formula  symmetry  case  method  remark  result  experimental value
GeSi₈C₃  P3m1, No. 156  neutral C vacancy (site 2 of 3), 36-atom cell  DFT (PBEsol)  -  density of states within about 0.4 eV of the Fermi level 0.175 states/eV per atom  -
W₂Mo(1 1 0) surface  Cmme, No. 67  3.8 Å film  DFT (PBEsol)  -  work function 4.4 eV  -
PbSnO₂(112̄0) surface  R3m, No. 160  3.8 Å film  DFT (PBE)  -  ionization potential 4.6 eV  -
germanium(II) selenide  -  neutral Se vacancy in a sheet, 36-atom cell  DFT (PBE)  -  calculated widest gap near the Fermi level 0.698 eV; calculated gap between filled and empty levels 0.698 eV  -
H₂CrO₂  Cmc2₁, No. 36  ultrathin sheet, 2 layers  rVV10  not the ground state  ionization potential 2.8 eV  -
hcp elemental iron(112̄0) surface  -  7.3 Å film  MS2  doubtful  work function 4.7 eV  Fe (Im-3m): work function = 4.7 eV (approximate)
ordered Bi₂Sn₀.₅Ge₁.₅O₇  R3̄m, No. 166  -  SevenNet-l3i5+D3(BJ) (machine-learned potential)  -  elastic Debye temperature 419.2 K  -
HfGeSi₄N₈  Pm, No. 6  -  DFT (PBEsol)  -  hole mass (harmonic mean over directions) 1.267 m_e  -
niobium(IV) sulfide  -  S-site Cl in a sheet, 1 in 24  r2SCAN meta-GGA  -  work function 5.6 eV  -
α-stannous selenide  Pnma, No. 62  ultrathin sheet, 2 layers  DFT (PBEsol)  -  ionization potential 4.5 eV  SnSe (orthorhombic (GeS-type, Pnma)): ionisation energy = 4.92 eV ((100) face, XPS secondary cut-off)
ordered Al₀.₃₇₅In₀.₁₂₅Ga₀.₅Sb  P1, No. 1  -  DFT (PBEsol)  -  volume 30 Å³/atom  -
W₂Mo₅  -  slab cut parallel to the (001) plane, about 10 Å thick ({411} on the underlying cubic axes), with Ta for the outermost Mo  DFT (PBE)  -  density of states within about 0.2 eV of the Fermi level 0.875 states/eV per atom  -
corundum divanadium trioxide(0001) surface  R3̄c, No. 167  9.5 Å film  RPBE  -  work function 3.1 eV  V2O3 (R-3c): work function = 4.9 eV (photoemission spectroscopy)
NbMo2  Fmmm  (100) surface, 4.8 Å film  r2SCAN meta-GGA  doubtful: it includes the strain energy of another functional's geometry  surface energy 3.2 J/m2  -
InGa₂As₃(0 1 0) surface  Imm2, No. 44  12.5 Å film  DFT (PBEsol)  -  electron affinity 4.1 eV  -
CdIn(0 1 0) surface  Cmmm, No. 65  11.8 Å film  DFT (PBEsol)  doubtful  density of states at the Fermi level 0.494 states/eV per atom  -